First-principles data

With DFT-LDA, we obtain for ScAlSi2 (P-3m1) a lowest zone-center optical phonon frequency (negative if imaginary) of 115.6 cm^-1.
Experimentally, unstrained SrB6 (cubic hexaboride (CaB6 type), Pm-3m) has a band gap of 1.0 eV (20 K, ARPES). With DFT (PBEsol), we obtain for SrB6 (Pm-3m) (-0.75% uniaxial strain along [110]) a calculated E_g of 0.00 eV.